First-principles data

1. WSb₂ (space group C2/m): r2SCAN meta-GGA V/N 22 Å³/atom
2. K2NaMnF6 (space group I4/mmm): DFT (PBE) unit-cell parameter a 5.878 Å, cell parameter along the c axis 8.799 Å, density ρ 2.951 g cm⁻³, mean distance to the closest neighbouring atom 2.185 Å, shortest bond length from Na to its first coordination sphere 2.264 Å, longest Na–X distance (X = first-shell neighbor) 2.269 Å; vs measured: a = 5.778, c = 8.577 Å (tetragonal distorted elpasolite)
3. ordered Zr₀.₅Ti₀.₅O₂ (space group P2₁/m), at 5 GPa: DFT (PBE) theoretical min. direct gap 2.911 eV; vs measured: Zr0.5Ti0.5O2 (alloy, Pbcn) at ambient pressure: band gap = 3.65 eV (diffuse reflectance at room temperature)
4. Ag₁₀Cu₂Sn₃Sb (space group Pm), uniaxially strained by -1.6% along [010]: DFT (PBE) theoretical E_g 0.0 eV